At the r²SCAN level, a (130)-oriented surface of zirconium gallium nitride Zr3GaN [Cmcm] shows a surface energy of 1.8 J/m^2.
At the r²SCAN level, the strontium calcium oxide SrCa3O4 [Pm-3m] shows a formation enthalpy of -3.1 eV atom⁻¹.
According to r²SCAN, the calcium aluminum oxide CaAl2O4 [Cmcm] has a mass per unit volume of 3.95 g cm⁻³, a decomposition energy (negative if stable) of 91 meV atom⁻¹ and a cohesion energy of 6.18 eV atom⁻¹. When CaAl2O4 (orthorhombic) is measured, the density is 2.98 g/cm³ (single crystal).
At the r²SCAN level, the copper tin sulfide CuSn4S8 [F-43m] shows a ΔR between polarizations at 633 nm of 0 points, an average interband ε_2 from 800 to 2500 nm of 0.386, a mean absorption cross section per unit volume of a small sphere in water at wavelengths from 700 to 1350 nm of 2.0 μm² per μm³ and a mean absorption cross section per unit volume of a small sphere in water at wavelengths from 400 to 700 nm of 5.4 μm² per μm³.
According to HSE06, the barium niobium oxide Ba5Nb4O15 [P-3m1] has a calculated smallest direct gap of 4.17 eV and a calculated band gap with SOC of 4.13 eV. Measurements on it find a smallest direct gap of 3.9 eV (powder, diffuse reflectance) and a band gap of 3.8 eV.
According to r2SCAN+rVV10, the titanium telluride TiTe4 [P4/mcc] has a mean atomic volume of 29 Å³ per atom.
At the r²SCAN level, CdAlSbTe [Pmn21] shows an ion-clamped dielectric constant (r²SCAN) of 8.89.
According to a calculation of effective masses (r2SCAN on HSE06's structure, without spin-orbit coupling), the potassium thallium bromide KTlBr4 [Pnna] has an electron density-of-states effective mass of 0.59 m₀, a hole density-of-states effective mass of 6.86 m₀, an average hole effective mass of 7.87 m₀, a minimum interband spacing to the next-higher band over near-edge electron states of 0.15 eV, a lightest principal electron mass of 0.53 m₀ and an effective electron mass m_n* in the direction of largest mass of 0.68 m₀.
At the r²SCAN level, Zr3SbN [Cmcm] shows a mean atomic volume of 18 Å³ per atom.
At the derived from AMSET without the carriers' screening of phonons (r2SCAN's bands fitted to HSE06's, with spin-orbit coupling), and from the phonons' Boltzmann equation (r2SCAN+rVV10) level, the barium zinc selenide Ba2ZnSe3 [Pnma] shows a dimensionless figure of merit at 900 K, optimised over electron concentration, with the phonon thermal conductivity scaled from 300 K of 0.55.
According to r²SCAN, Bi2O2(SO3) [P1] has a B_0 of 49 GPa.
At the r²SCAN level, the yttrium manganese silicide YMnSi [Pnma] shows a B_0 of 84 GPa.